Calculated properties

## magnesium arsenate in I$\bar{4}$, tetragonal
r2SCAN results
dE_g/dP: 51.5 meV/GPa
calculated band gap volume deformation potential: -5.94 eV
calculated direct-gap volume deformation potential a$_V$: -5.85 eV
bulk modulus: 115 GPa

## SrLaCrO$_4$ in I4mm, tetragonal
r2SCAN+U results
dE_g/dP: -31.0 meV/GPa
calculated band gap volume deformation potential: 4.84 eV
calculated direct-gap volume deformation potential a$_V$: 3.47 eV
relative change in magnetic moment per unit volumetric strain, (dM/M)/(dV/V): 0.24
bulk modulus: 156 GPa

## CsTbSiS$_4$ in P2$_1$2$_1$2$_1$, orthorhombic
r2SCAN+rVV10 results
remark: 4f levels left out
dE_g/dP: -34.6 meV/GPa
calculated band gap volume deformation potential: 0.97 eV
calculated direct-gap volume deformation potential a$_V$: 1.10 eV
bulk modulus: 27.9 GPa

## VO(SeO4) in C2/c
r2SCAN results
dE_g/dP: -2.0 meV/GPa
calculated band gap volume deformation potential: 0.12 eV
calculated direct-gap volume deformation potential a$_V$: 0.12 eV
relative change in magnetic moment per unit volumetric strain, (dM/M)/(dV/V): 0.18
bulk modulus: 57.3 GPa

## Ca$_2$ScTaN$_4$ in P2/m, monoclinic
r2SCAN results
dE_g/dP: -9.0 meV/GPa
calculated band gap volume deformation potential: 1.63 eV
calculated direct-gap volume deformation potential a$_V$: 1.63 eV
bulk modulus: 182 GPa

## Ag$_2$Zn$_3$F$_8$ in C2/m, monoclinic
r2SCAN results
dE_g/dP: -35.6 meV/GPa
calculated band gap volume deformation potential: 2.22 eV
calculated direct-gap volume deformation potential a$_V$: 2.22 eV
bulk modulus: 62.5 GPa

## orthorhombic La$_2$CoO$_4$
r2SCAN+U results
dE_g/dP: -74.5 meV/GPa
calculated band gap volume deformation potential: 9.94 eV
calculated direct-gap volume deformation potential a$_V$: 8.50 eV
relative change in magnetic moment per unit volumetric strain, (dM/M)/(dV/V): 0.17
bulk modulus: 133 GPa

## KMnO2 in P21/m
r2SCAN+U results
dE_g/dP: -3.7 meV/GPa
calculated band gap volume deformation potential: 0.22 eV
calculated direct-gap volume deformation potential a$_V$: -0.19 eV
relative change in magnetic moment per unit volumetric strain, (dM/M)/(dV/V): 0.11
bulk modulus: 59.5 GPa

## SrCrSn$_2$F$_8$ in Pmmm, orthorhombic
r2SCAN+U results
dE_g/dP: -27.0 meV/GPa
calculated band gap volume deformation potential: 1.70 eV
calculated direct-gap volume deformation potential a$_V$: 1.60 eV
relative change in magnetic moment per unit volumetric strain, (dM/M)/(dV/V): 0.06
bulk modulus: 62.9 GPa

## Th(C$_2$O$_4$)$_2$·2H$_2$O in C2/c, monoclinic
r2SCAN+rVV10 results
dE_g/dP: -58.0 meV/GPa
calculated band gap volume deformation potential: 1.83 eV
calculated direct-gap volume deformation potential a$_V$: 1.96 eV
bulk modulus: 31.5 GPa

## CsCaVO4 in P21/m
r2SCAN results
dE_g/dP: 11.8 meV/GPa
calculated band gap volume deformation potential: -0.35 eV
calculated direct-gap volume deformation potential a$_V$: -0.61 eV
bulk modulus: 29.4 GPa

## Sr$_6$Ni$_5$O$_{15}$ in R32, rhombohedral
r2SCAN+U results
dE_g/dP: 1.1 meV/GPa
calculated band gap volume deformation potential: -0.12 eV
calculated direct-gap volume deformation potential a$_V$: -0.40 eV
relative change in magnetic moment per unit volumetric strain, (dM/M)/(dV/V): 0.24
bulk modulus: 115 GPa

## MnTi$_2$SbO$_8$ in Cmmm, orthorhombic
r2SCAN+U results
dE_g/dP: -15.3 meV/GPa
calculated band gap volume deformation potential: 3.05 eV
calculated direct-gap volume deformation potential a$_V$: 2.99 eV
relative change in magnetic moment per unit volumetric strain, (dM/M)/(dV/V): 0.31
bulk modulus: 199 GPa

## CaH4As2O8 in P-1
r2SCAN results
dE_g/dP: 39.4 meV/GPa
calculated band gap volume deformation potential: -1.65 eV
calculated direct-gap volume deformation potential a$_V$: -1.27 eV
bulk modulus: 41.9 GPa

## CrSnO$_4$ in C2/m, monoclinic
r2SCAN+U results
dE_g/dP: 6.5 meV/GPa
calculated band gap volume deformation potential: -1.34 eV
calculated direct-gap volume deformation potential a$_V$: -1.22 eV
relative change in magnetic moment per unit volumetric strain, (dM/M)/(dV/V): 1.33
bulk modulus: 207 GPa

## AgScP$_2$Se$_6$ in P$\bar{3}$1c, trigonal
r2SCAN+rVV10 results
dE_g/dP: -82.1 meV/GPa
calculated band gap volume deformation potential: 1.97 eV
calculated direct-gap volume deformation potential a$_V$: 1.51 eV
bulk modulus: 24.0 GPa

## AgHg$_2$PO$_4$ in Pbam, orthorhombic
r2SCAN results
dE_g/dP: 6.8 meV/GPa
calculated band gap volume deformation potential: -0.43 eV
calculated direct-gap volume deformation potential a$_V$: -0.43 eV
bulk modulus: 62.5 GPa

## SrMg$_5$Sb$_4$ in P$\bar{3}$m1, trigonal
r2SCAN+rVV10 results
dE_g/dP: -7.1 meV/GPa
calculated band gap volume deformation potential: 0.32 eV
calculated direct-gap volume deformation potential a$_V$: -1.28 eV
bulk modulus: 44.9 GPa

## C$_4$H$_{20}$MnN$_4$Te$_2$ in C2/c, monoclinic
r2SCAN+rVV10 results
dE_g/dP: -67.6 meV/GPa
calculated band gap volume deformation potential: 0.92 eV
calculated direct-gap volume deformation potential a$_V$: 0.44 eV
relative change in magnetic moment per unit volumetric strain, (dM/M)/(dV/V): 0.01
bulk modulus: 13.6 GPa

## Ga$_3$AlN$_4$ in Pm, monoclinic
r2SCAN results
dE_g/dP: 35.9 meV/GPa
calculated band gap volume deformation potential: -7.22 eV
calculated direct-gap volume deformation potential a$_V$: -7.22 eV
bulk modulus: 201 GPa

## anti-K2NiF4-type Ca$_4$P$_2$O
r2SCAN results
dE_g/dP: -21.6 meV/GPa
calculated band gap volume deformation potential: 1.45 eV
calculated direct-gap volume deformation potential a$_V$: 1.17 eV
bulk modulus: 66.8 GPa

## C16H12CdN10O6 in P-1
r2SCAN+rVV10 results
dE_g/dP: -59.5 meV/GPa
calculated band gap volume deformation potential: 0.85 eV
calculated direct-gap volume deformation potential a$_V$: 0.60 eV
bulk modulus: 14.3 GPa

## Ca$_5$In$_2$As$_6$ in Pbam, orthorhombic
r2SCAN+rVV10 results
dE_g/dP: -1.9 meV/GPa
calculated band gap volume deformation potential: 0.10 eV
calculated direct-gap volume deformation potential a$_V$: 0.10 eV
bulk modulus: 53.1 GPa

## BiCrSbO6 in P42nm
r2SCAN+U results
dE_g/dP: -1.1 meV/GPa
calculated band gap volume deformation potential: 0.20 eV
calculated direct-gap volume deformation potential a$_V$: 0.38 eV
relative change in magnetic moment per unit volumetric strain, (dM/M)/(dV/V): 0.32
bulk modulus: 181 GPa

## NiIn$_2$SnO$_6$ in R3, rhombohedral
r2SCAN+U results
dE_g/dP: 16.4 meV/GPa
calculated band gap volume deformation potential: -2.84 eV
calculated direct-gap volume deformation potential a$_V$: -2.79 eV
relative change in magnetic moment per unit volumetric strain, (dM/M)/(dV/V): 0.00
bulk modulus: 173 GPa

## LiTbSe$_2$ in R$\bar{3}$m, rhombohedral
r2SCAN results
remark: 4f levels left out
dE_g/dP: -102 meV/GPa
calculated band gap volume deformation potential: 4.41 eV
calculated direct-gap volume deformation potential a$_V$: 2.26 eV
bulk modulus: 43.2 GPa

## LiBr·H$_2$O in Cmcm, orthorhombic
r2SCAN results
dE_g/dP: 142 meV/GPa
calculated band gap volume deformation potential: -3.64 eV
calculated direct-gap volume deformation potential a$_V$: -3.84 eV
bulk modulus: 25.6 GPa

## Sr$_2$MnS$_2$F$_2$ in P$\bar{4}$m2, tetragonal
r2SCAN results
dE_g/dP: -4.8 meV/GPa
calculated band gap volume deformation potential: 0.30 eV
calculated direct-gap volume deformation potential a$_V$: 0.55 eV
relative change in magnetic moment per unit volumetric strain, (dM/M)/(dV/V): 0.21
bulk modulus: 61.9 GPa

## CaMnO3 in P6322
r2SCAN+U results
dE_g/dP: 19.2 meV/GPa
calculated band gap volume deformation potential: -2.18 eV
calculated direct-gap volume deformation potential a$_V$: -2.08 eV
relative change in magnetic moment per unit volumetric strain, (dM/M)/(dV/V): 0.31
bulk modulus: 113 GPa
measured: CaMnO3 (orthorhombic perovskite, Pnma): bulk modulus 195 GPa (300 K, synchrotron powder XRD in diamond anvil cell)

## Ti$_3$O(PO$_4$)$_3$ in P2$_1$/m, monoclinic
r2SCAN+U results
dE_g/dP: -25.9 meV/GPa
calculated band gap volume deformation potential: 1.24 eV
calculated direct-gap volume deformation potential a$_V$: 1.17 eV
relative change in magnetic moment per unit volumetric strain, (dM/M)/(dV/V): 0.11
bulk modulus: 47.9 GPa

## W$_3$Te$_2$Se$_4$ in P$\bar{6}$m2, hexagonal
r2SCAN+rVV10 results
dE_g/dP: 53.9 meV/GPa
calculated band gap volume deformation potential: -1.81 eV
calculated direct-gap volume deformation potential a$_V$: -1.81 eV
bulk modulus: 33.6 GPa

## Tl$_2$CoF$_4$ in C2/m, monoclinic
r2SCAN+U results
dE_g/dP: 5.3 meV/GPa
calculated band gap volume deformation potential: -0.22 eV
calculated direct-gap volume deformation potential a$_V$: -0.40 eV
relative change in magnetic moment per unit volumetric strain, (dM/M)/(dV/V): 0.02
bulk modulus: 42.0 GPa